## tetragonal ordered Mg0.4Cd0.6Se (I-4m2, no. 119), -0.5% (001) biaxial strain
DD-r2SCANH results
calculated lowest direct bandgap: 2.798 eV

## chalcopyrite cadmium silicon arsenide, +2% biaxial (100) strain at constant perpendicular cell length
PBEsol+D3(BJ) results
calculated energy band gap: 0.31 eV
lab value: unstrained CdSiAs2 (I-42d): band gap 1.55 eV

## trigonal TiNbHfN3 (P312, no. 149)
HISS results
D(E) averaged from about 0.4 eV below to about 0.4 eV above EF: 0.380 states/eV per atom

## monoclinic PbSn2Ca3Te6 (C2/m, no. 12)
PET-OMat-S (machine-learned potential) results
atomic volume: 33.4 Å³/atom

## tetragonal CoMoNb2 (P4/mmm, no. 123)
DFT-PBEsol results
net magnetization: 0.15 μB per atom

## triclinic ordered KI1.5Cl0.5 (P-1, no. 2)
DFT (r2SCAN) results
atomic volume: 45.5 Å³/atom

## rhombohedral ZnIr2Y (R3m, no. 160)
DFT-PBEsol results
C13: 72.48 GPa
C33: 113.5 GPa
C44: 42.45 GPa
ν (Hill average): 0.330
polycrystalline P-wave velocity: 3.994 km s⁻¹
S-wave velocity of the polycrystalline material: 2.013 km s⁻¹

## MoC (Cmcm)
vdW-DF2 results
D(E) averaged from about 0.2 eV below to about 0.2 eV above EF: 0.589 states/eV per atom
average vF: 5.081 10⁵ m/s